Q: What does DFT (LDA) give for orthorhombic Hf2IrNbO8 [No. 35]?
A: The V/N is 11.6 Å^3/atom.

Q: What does DFT-PBEsol give for tetragonal silver antimony selenide (AgSbSe2) [No. 123]?
A: The V/N is 22.6 Å^3/atom.

Q: What does PBE+D3(BJ) give for orthorhombic BaTe6Zr [No. 38] ((001) biaxial strain, ε = -0.75%)?
A: The V/N is 29.9 Å^3/atom.

Task: estimate the DFT-r2SCAN result for rhombohedral MgO3Pb [No. 161] (at 5 gigapascals).
Answer: V/N 11.6 Å^3/atom

Task: estimate the PBE+D3(BJ) result for trigonal Al2Ga2SSe3 [No. 156] (at 1.5 gigapascals).
Answer: V/N 22.7 Å^3/atom

Q: What does DFT-PBEsol give for trigonal ordered Mg0.5Zn0.5O [No. 156] ((0001) biaxial strain, ε = +3%)?
A: The V/N is 12.0 Å^3/atom.

Q: What does DFT-r2SCAN give for monoclinic Ni3Sb2Sn2 [No. 12] ([001] axis strained uniaxially by -1.5%)?
A: The V/N is 18.0 Å^3/atom.

Q: What does PBE+D3 give for orthorhombic ordered Cd0.5Zn0.5Te [No. 31] ((001) biaxial strain, ε = +1%)?
A: The V/N is 31.6 Å^3/atom.

Task: estimate the DFT-PBE result for CuBSe2 [P3m1].
Answer: V/N 18.1 Å^3/atom

Task: estimate the MACE-MPA-0 (machine-learned potential) result for rhombohedral AsGa2In3Sb4 [No. 160] ((0001) biaxial strain, ε = -2.4%).
Answer: V/N 31.4 Å^3/atom

Task: estimate the DFT-PBEsol result for MgSiN2 [P-6m2].
Answer: V/N 9.8 Å^3/atom

Q: What does MACE-MPA-0 (machine-learned potential) give for hexagonal trititanium aluminide (Ti3Al) [No. 194] ((0001) biaxial strain, ε = -2.25%)?
A: The V/N is 16.1 Å^3/atom.
Experiment gives unstrained Ti3Al (P63/mmc) a volume of 16.72 Å³/atom (300 K, diffraction).

Q: What does MACE-MPA-0 (machine-learned potential) give for TiPt2CoSi4 [Pm]?
A: The V/N is 14.5 Å^3/atom.

Task: estimate the PET-MAD-S 1.6 (machine-learned potential) result for SnGeAs2 [I-42d] (remark: doubtful: it relaxed to a cell whose proportions differ from the given one's by over 8%).
Answer: V/N 25.6 Å^3/atom

Q: What does PET-OMAD-S (machine-learned potential) give for orthorhombic O6ReW [No. 51] ([100] axis strained uniaxially by +2%)?
A: The V/N is 13.6 Å^3/atom.

Q: What does PBE+D3(BJ) give for MgZnNI [R3m]?
A: The V/N is 16.7 Å^3/atom.

Task: estimate the DFT-PBEsol result for Li2TaNbO6 [C2] (+2% uniaxial strain along [010]).
Answer: V/N 12.1 Å^3/atom

Task: estimate the vdW-DF-C09 result for trigonal ordered TiS0.5Se1.5 [No. 156].
Answer: V/N 20.2 Å^3/atom

Q: What does SCAN give for α-quartz silica?
A: The V/N is 12.6 Å^3/atom.
As measured, SiO2 (P3221) has a volume of 13.03 Å³/atom (diffraction).

Q: What does DFT-PBEsol give for orthorhombic Ag3Au3Sb2 [No. 25]?
A: The V/N is 19.2 Å^3/atom.

Task: estimate the PET-OMat-S (machine-learned potential) result for wurtzite indium arsenide [No. 186].
Answer: V/N 29.7 Å^3/atom
When InAs (F-43m) is measured, the volume is 27.79 Å³/atom (diffraction).

Q: What does DFT-r2SCAN give for rhombohedral ordered CoSi0.25Ge0.75 [No. 146]?
A: The V/N is 11.7 Å^3/atom.

Q: What does SevenNet-0 (machine-learned potential) give for monoclinic GeO8Si2Zr [No. 5]?
A: The V/N is 18.5 Å^3/atom.

Q: What does DFT-PBE give for tetragonal CoMn3 [No. 123] ((001) biaxial strain, ε = +2%) (remark: doubtful)?
A: The V/N is 12.0 Å^3/atom.